Simulation summary

Experimentally, MoOF4 (P21/c) has a volume of 15.25 Å³/atom (diffraction). Within BEEF-vdW, monoclinic MoOF₄ (molybdenum oxytetrafluoride) (C2/c, No. 15) is found to have a volume of 16.0 Å³/atom.
A 2D sheet of PbFI (in-plane uniaxial ε = -1%, ⊥ shortest lattice translation) was studied in DFT (LDA), where its E_strained − E_unstrained equals 0.411 meV per atom and its uniaxial stress (tension positive) equals -0.486 N/m.
orthorhombic Mn-Co-Pd compound MnCo₂Pd₅ (Cmmm, No. 65) was studied in DFT-r2SCAN, where its total magnetic moment per atom equals 1.18 μB/atom.
Within PET-OMat-S+D3(BJ) (machine-learned potential), tetragonal MgCu₂SnTe₄ (magnesium copper tin telluride) (I4̄2m, No. 121) (remark: without LO-TO splitting) is found to have a highest phonon wavenumber at q = 0 (without LO–TO splitting) of 279 1/cm.
Within DFT-PBEsol, tetragonal Ti-Mn-Rh compound TiMnRh₂ (P4/mmm, No. 123) (with the lattice vectors of TiMnCo₂) is found to have a calculated bandgap energy of 0.00 eV.
tetragonal Ti-Mo-Co compound Ti₅Mo₄Co (P4/mmm, No. 123) was studied in r²SCAN+rVV10, where its ΔHf equals -0.10 eV per atom.
Within SevenNet-0 (machine-learned potential), Sc6In2ON (P4/mmm) is found to have a Hill shear modulus of 42.07 GPa, a Hill Young's modulus EH of 109.3 GPa, a C11 of 178.5 GPa, a C12 of 48.31 GPa, a C13 of 50.86 GPa and a C33 of 160.9 GPa.
Within DFT-PBEsol, trigonal Na₂BeSnP₂ (sodium beryllium tin phosphide) (P3m1, No. 156) is found to have a C13 of 12.11 GPa, a C33 of 58.61 GPa, a C44 of 6.38 GPa and a ν_VRH of 0.289.
Within DFT-r2SCAN, triclinic Ag₄B₄TeSSe₆ (P1, No. 1) is found to have a ΔHf of -0.12 eV per atom.
monoclinic Al₂ZnSnN₄ (aluminum zinc tin nitride) (Pm, No. 6) (with the lattice vectors of Sc₂ZnSnN₄) was studied in DFT-PBEsol, where its mh* (harmonic average over directions) equals 0.368 m0, its Hill shear modulus equals 73.29 GPa, its Hill Young's modulus EH equals 168.7 GPa, its ν_VRH equals 0.151 and its polycrystalline longitudinal sound velocity equals 6.348 km s⁻¹.
Within vdW-DF-cx, monoclinic Cd₃Zn₂Se₃Te₂ (Cm, No. 8) (-1.5% [100] uniaxial strain) is found to have a CBM effective mass of 0.07 m0.
CdHg2S2Se (R3m) (-0.75% biaxial strain in the (0001) plane) was studied in HSE12s, where its calculated bandgap energy equals 0.73 eV.
Experimentally, unstrained ZnGeAs2 (I-42d) has a band gap of 1.15 eV. Within HLE17, chalcopyrite zinc germanium arsenide (+3% isotropic strain within the (100) plane) is found to have a calculated bandgap energy of 0.00 eV.
tetragonal Ti₂WGe₂ (titanium tungsten germanide) (P4/mbm, No. 127) was studied in r²SCAN+SOC, where its electronic DOS in a window of about ±0.2 eV centered on the Fermi energy equals 0.323 states/eV per atom.
Within DFT-r2SCAN, orthorhombic FePd₂Se₂ (iron palladium selenide) (Ibam, No. 72) (-0.8% [010] uniaxial strain) is found to have a total magnetic moment per atom of 0.48 μB/atom.
Within DFT-PBEsol, rhombohedral AlGaMgO₄ (aluminum gallium magnesium oxide) (R3m, No. 160) is found to have a ΔHf of -2.48 eV per atom.
trigonal Nb₆C (niobium carbide) (P3̄1m, No. 162) was studied in HSEsol, where its calculated bandgap energy equals 0.00 eV.
Measurements on unstrained SmCo3B2 (P6/mmm) find a volume of 11.29 Å³/atom (diffraction). Within DFT-PBEsol, SmCo3B2 (P6/mmm) (-3.6% uniaxial strain along [0001]) is found to have a volume of 10.6 Å³/atom.
Within rev-vdW-DF2, trigonal Ta₂HfS₂Se₄ (P3m1, No. 156) is found to have an electronic DOS in a window of about ±0.2 eV centered on the Fermi energy of 0.619 states/eV per atom.
orthorhombic FrKMnF₅ (francium potassium manganese fluoride) (Pmmm, No. 47) was studied in DFT-r2SCAN (remark: doubtful), where its mh* (harmonic average over directions) equals 2.649 m0.
trigonal Ga₂B₂N₃As (P3m1, No. 156) was studied in mBEEF, where its reflectivity at 589 nm equals 73.36 %, its refractive index at 589 nm equals 0.697, its k (589 nm) equals 2.753, its refractive index at 193 nm equals 1.459 and its k (193 nm) equals 1.931.
Pd5Li2Sb (I4/mmm) (on the lattice of Pd5Cu2Sb) was studied in DFT (LDA), where its calculated bandgap energy equals 0.00 eV.
SrO (P63/mmc) (-2% biaxial strain in the (11-20) plane) was studied in DFT-r2SCAN, where its mh* (harmonic average over directions) equals 0.838 m0, its median optical transition energy equals 9.175 eV, its E_strained − E_unstrained equals 8.864 meV per atom and its mean in-plane stress σ∥ (positive = tensile) equals -4.036 GPa.
GdVO4 (I41/amd) was studied in MVS, where its maximum spin magnetic moment on a single atom equals 6.744 Bohr magnetons.
cubic Re-Fe compound Re₇Fe (Fm3̄m, No. 225) was studied in MS-PBEl, where its total magnetic moment per atom equals 0.17 μB/atom.
rhombohedral Pt₂Se₃ (platinum selenide) (R3̄m, No. 166) (-2% isotropic strain within the (0001) plane) was studied in BEEF-vdW, where its calculated bandgap energy equals 0.00 eV.
Within r²SCAN+D3(BJ), triclinic C₁₈H₁₅ClF₃NO (P1, No. 1) is found to have a volume of 10.0 Å³/atom.
HgAt2 (I-42d) was studied in DFT-r2SCAN, where its CBM effective mass equals 0.18 m0.
Within DFT-HSE06, rhombohedral CuB₂GeO₆ (R3̄, No. 148) is found to have a total magnetic moment per atom of 0.10 μB/atom.
monoclinic VSi₂C₃ (Cm, No. 8) was studied in DFT-r2SCAN, where its calculated bandgap energy equals 0.00 eV.
Within DFT-PBEsol, monoclinic TlRbLi₂TeSe (Pm, No. 6) (under biaxial strain of +3% in the (001) plane, other dimensions fixed) is found to have a CBM effective mass of 0.40 m0.
Within DFT-r2SCAN, triclinic Sr₂CaGa₂P₄ (strontium calcium gallium phosphide) (P1, No. 1) (+1% [100] uniaxial strain) is found to have a unit-cell parameter a of 6.658 angstrom, a cell parameter along the b axis of 8.190 angstrom, a c-axis lattice parameter of 8.237 angstrom, a ρ of 3.648 g/cm^3, a ⟨dNN⟩ of 2.578 angstrom and a min. Ga–1NN distance of 2.365 angstrom.